We ran GGA-PBEsol on nitrogen at the carbon position (next to 6 Hf) in hafnium niobium aluminum carbide (HfNbAlC) (P-3m1, #164) (substituted fraction x = 1/8) and found that its substitutional energy is -2.05 eV.
When carbon at the nitrogen position in wurtzite indium mononitride (25% C doping) is calculated with HSEsol, the calculated HOMO-LUMO energy gap ΔE_HL is 0.000 eV.
When In4AlGa3S4Se4 (Pm) is calculated with MACE-MPA-0+D3(BJ) (machine-learned potential), the volume is 25.9 Å3/atom.
We ran GGA-PBE on a zinc blende magnesium telluride(110) slab (9.2 Å thick) and found that its surface energy is 0.31 J m⁻².
We ran GGA-PBEsol on a neutral antimony-on-copper antisite defect in lanthanum palladium copper antimonide (La2PdCuSb4) (P-4m2, #115) (32-atom supercell, referenced to the pure elements) and found that its formation energy E_f is 0.80 eV.
When TaMo2WCN3 (P3m1, #156) is calculated with PET-OMat-S (machine-learned potential), the Voigt–Reuss–Hill shear modulus is 210.8 GPa, the aggregate Young's modulus Y (VRH) is 523.8 GPa, the elastic stiffness c11 is 592.4 GPa, the elastic stiffness c12 is 212.3 GPa, the elastic stiffness c13 is 183.1 GPa and the elastic stiffness c33 is 712.5 GPa.
When a neutral Nb-on-W antisite (next to 3 S and 3 Se) in Nb2W2S5Se3 (P3m1) (48-atom cell) is calculated with DFT-LDA (remark: doubtful), the N(E) within ~0.4 eV of E_F is 0.449 states/eV per atom.
We ran GGA-PBEsol on gallium at the platinum position in intermetallic FePtNi (P3m1, #156) (11.1% Ga doping) and found that its N(E) within ~0.4 eV of E_F is 0.975 states/eV per atom, its spin polarisation of the electronic states near the Fermi level is -47.51 %, its total magnetic moment per cell is 32.37 μB and its largest on-site spin moment is 2.742 μB.
We ran RPBE on the (001) face of tungsten ruthenium oxide (WRuO4) (P-421m, #113) (17.0 Å thick) and found that its electron affinity (EA) is 5.10 eV.
When CsRb3Au4 (P4/mmm) is calculated with PET-MAD-S 1.6 (machine-learned potential), the elastic stiffness c44 is 15.13 GPa and the ν_VRH is 0.205.
When an Al5P3As2(11-20) slab (R3m, #160) (7.9 Å thick) is calculated with HSE, the electron affinity (EA) is 4.12 eV.
In the lab, LiNbO3 (R3c) shows a volume of 10.62 Å³/atom (300 K, diffraction). When trigonal lithium metaniobate is calculated with PET-OMAD-S (machine-learned potential), the volume is 10.5 Å3/atom.